Calculated properties

compound; space group; system; experimental value; method; remark; result
AuRbS(100) slab; Cmcm; t_film = 9.9 Å; -; SevenNet-l3i5 (machine-learned potential); -; surface formation energy 0.12 J m⁻²
LiAlO2; P41212; (001) surface, 4.7 Å film; -; WC; -; EA 2.65 eV
Cd6SeSTe4; Cm; -; -; PBE; -; formation energy per atom -0.49 eV per atom
Mo3S6Se2W; P3m1; phosphorus substitutional on selenium (next to 3 Mo), 16.7% P doping; -; PBE; doubtful; "net spin magnetisation per cell 0.248 μ_B; maximum spin magnetic moment on a single atom 0.056 μ_B"
Cd3LaNaP4Zn; Pm; -; -; PBEsol; -; "reciprocal of the direction-averaged inverse hole effective mass 0.241 m_e; ΔE_mix vs. P2/m NaLaCd4P4 and P2/m NaLaZn4P4 13.54 meV per atom"
C5Si3W2; P3m1; nitrogen substitutional on carbon (site 5 of 5), 20% N doping; -; LDA; -; DOS near E_F (about ±0.4 eV) 0.402 states/eV per atom
Ti; P6/mmm; -; Ti (P63/mmc): volume 17.66 Å³/atom (diffraction); PET-OMat-S (machine-learned potential); -; mean atomic volume 17.1 A^3/atom
Pb2SSe; -; freestanding sheet; -; MACE-MPA-0 (machine-learned potential); doubtful: the cell and its end members may not have kept one structure; E_mix (reference: PbSe and PbS sheets of the same type) 4.139 meV per atom
HfS2Se2Sn; -; antimony substitutional on tin in a sheet, 25% Sb doping; -; rev-vdW-DF2; -; workfunction 6.30 eV
CoTiO3; R-3; (0001) surface, 14.0 Å film; -; PBE; -; workfunction 4.75 eV
LuRbSe2; R-3m; -; a = 4.129, c = 23.614 Å (153 K, diffraction); PBE; -; "lattice constant a 4.164 Å; c-axis lattice parameter 23.93 Å"
SiSn; P1; neutral tin vacancy (site 4 of 4), periodic cell with 32 atoms; -; LDA; -; DOS near E_F (about ±0.4 eV) 0.202 states/eV per atom
NPTi2; R-3m; -; -; PBE; doubtful: the average over energy may be far from the value at the Fermi level itself, and can even change the other way; DOS near E_F (about ±0.4 eV) 0.450 states/eV per atom
CuSbSr(11-20) slab; P63/mmc; t_film = 8.9 Å; -; MACE-MPA-0 (machine-learned potential); -; surface formation energy 0.78 J m⁻²
IrLi2O6Re; R3; neutral oxygen self-interstitial, 40-atom supercell, referenced to the pure elements; -; PBEsol; -; E_f 1.61 eV
CuInNa2P2(001) slab; P-4m2; t_film = 14.2 Å; -; HSE06; -; calculated electronic band gap 0.80 eV